Computed values

Crystal, Symmetry, Theory, Volume [Å³/atom], measured
hexagonal PbS, P6_3/mmc, DFT (LDA), 26, "PbS (Fm-3m): volume 25.98 Å³/atom (200 K, diffraction)"
Hg2ZnSe3, P3m1, PET-MAD-S 1.6 (machine-learned potential), 27, -
monoclinic ordered CrGaSe1.5S1.5, Cm, rev-vdW-DF2, 21, -
tetragonal Co2Fe3Ni3, P4mm, DFT-PBEsol, 11, -
triclinic LaY3Cu4S4Te4, P1, DFT-r2SCAN, 22, -
monoclinic ordered BePbP0.5As1.5, C2, DFT-PBEsol, 22, -
tetragonal Mg2OS, I-42d, DFT-PBEsol, 16, -
BaSrZnP2, Cmc21, PET-MAD-S 1.6 (machine-learned potential), 27, -
tetragonal V4Pt5Au, P4/mmm, DFT-PBEsol, 14, -
monoclinic La5YP2As4, C2/m, DFT-r2SCAN, 28, -
Pu2O2S, P-3m1, DFT-r2SCAN, 18, volume 18.13 Å³/atom (diffraction)
orthorhombic ordered Ir4CuAl2.5Ga0.5, Amm2, PET-OMAD-S (machine-learned potential), 13, -